Within r2SCAN+U, Ce8Pt2HfO20 in C2, #5 is found to have a density of 8.13 g/cm³ and an energy above competing phases of 51 meV/atom. Within r2SCAN, Cd7ZnSe8S8 in R3 is found to have a volume of 22.5 Å³ per atom. Within r2SCAN+rVV10, PrNiSb in F-43m, #216 (remark: 4f moments left out) is found to have a net moment of 0.00 μB per atom. Within a learned potential, harmonic, on a structure that the potential relaxed and DFT didn't, SrO2 in I4/mmm is found to have a lowest optical phonon at Γ (negative if imaginary) by a learned potential of 146 cm⁻¹, a highest phonon at Γ without the LO shift by a learned potential of 902 cm⁻¹, a lowest phonon among the waves that double the cell (negative if imaginary) by a learned potential of 85 cm⁻¹, a most imaginary phonon (negative, or 0 if there is none) by a learned potential of 0 cm⁻¹, a top of the phonon spectrum by a learned potential of 906 cm⁻¹ and a mean phonon frequency by a learned potential of 270 cm⁻¹. Measurements on it find a highest zone-centre phonon of 865 cm⁻¹ (powder, Raman). Within r2SCAN, NdOsB4(211) surface in Pbam, #55 is found to have a surface energy of 2.13 J/m². Within r2SCAN, BaSrHf2O6 in P4/mmm is found to have a net moment of 0.00 μB per atom. Within PBEsol, Zr4TiC5 in R-3m, #166 is found to have a bulk modulus of 240 GPa. Lu3CuSiSe7 in P63, #173 was studied in r2SCAN, where its density equals 7.22 g/cm³, its energy above competing phases equals 55 meV/atom and its cohesive energy equals 4.68 eV/atom. CsGaPo2 in C2/c, #15 was studied in r2SCAN, where its shear modulus equals 6 GPa and its Young's modulus equals 17 GPa. Sc3Ir4Hg2 in I4/mmm, #139 was studied in r2SCAN, where its energy of formation equals -0.61 eV per atom. Within r2SCAN, Pd5HgP in P4/mmm, #123 is found to have a shear modulus of 49 GPa and a Young's modulus of 133 GPa. Cr2TiO5 in P-1, #2 was studied in r2SCAN+U, where its bulk modulus equals 206 GPa. Within r2SCAN, TiP-type HfAs is found to have a net moment of 0.00 μB per atom. Within HSEsol, Bi2Sb2F15 in P1, #1 is found to have a net moment of 0.00 μB per atom. Ba2IrO3 in Immm, #71 was studied in r2SCAN, where its elongation of the equilibrium shape equals 1.01, its flatness of the equilibrium shape equals 1.38, its share of the equilibrium shape on its main form of face equals 63 %, its mean surface energy of the equilibrium shape equals 0.70 J/m², its formation energy of a 5 nm particle equals -2.017 eV per atom and its sphericity of the equilibrium shape equals 0.88. Hf3TaFe4Sn4 in P-43m, #215 was studied in r2SCAN, where its density equals 10.02 g/cm³, its energy above competing phases equals 121 meV/atom, its cohesive energy equals 5.00 eV/atom and its states at Fermi level equals 0.30 per eV per atom. Within r2SCAN, InRe3N6 in P-62m, #189 is found to have a bulk modulus of 198 GPa. Within r2SCAN+U, IrVO4 in Cmcm, #63 is found to have a net moment of 0.00 μB per atom. Within r2SCAN+rVV10, BaSi2 in Fd-3m is found to have an energy of formation of -0.04 eV per atom. Measurements on BaSi2 (Pnma) find a formation enthalpy of -140 kJ/mol (powder, Knudsen effusion vapour pressures). Within r2SCAN+rVV10, RbNi6In4 in P-3m1, #164 is found to have a mean surface energy of the equilibrium shape of 0.35 J/m², a share of the equilibrium shape on its main form of face of 77 %, a flatness of the equilibrium shape of 6.4, an elongation of the equilibrium shape of 1, a sphericity of the equilibrium shape of 0.54 and a formation energy of a 5 nm particle of -0.030 eV per atom. Within r2SCAN, Ir3Sn2Bi2 in P-3m1 is found to have a net moment of 0.00 μB per atom. TlMgI3 in Pnma, #62 was studied in r2SCAN, where its shear modulus equals 10 GPa and its Young's modulus equals 24 GPa. ScInN2 in I41/amd, #141 was studied in r2SCAN, where its theoretical least direct gap equals 2.18 eV. ZrNi4In(210) surface in F-43m, #216 was studied in r2SCAN, where its surface energy equals 2.05 J/m². Within HSE06, Ba7Mg2Nb6O24 in R-3m is found to have a theoretical band gap of 4.03 eV. Within r2SCAN, MgNi2Ga(111) surface in Fm-3m, #225 (non-spin-polarized) is found to have a surface energy of 1.58 J/m². RuSi in Pnma, #62 was studied in r2SCAN, from the Fermi surface, where its mean plasma frequency equals 3.47 eV. Within r2SCAN, Os4ZnGa6Si in P2, #3 is found to have a volume of 13.9 Å³ per atom. Ti3Ta2Re4Pd(102) surface in P4/mmm, #123 was studied in r2SCAN, where its surface energy equals 3.03 J/m². Within DD-r2SCANH with spin-orbit coupling, TiGe2O6 in Pmn21 is found to have a theoretical band gap of 4.01 eV. Lu2O2Se in P-3m1, #164 was studied in r2SCAN+rVV10, where its bulk modulus equals 132 GPa. KMn3Sb4(10-14) surface in P-3m1, #164 was studied in r2SCAN, where its surface energy equals 0.51 J/m².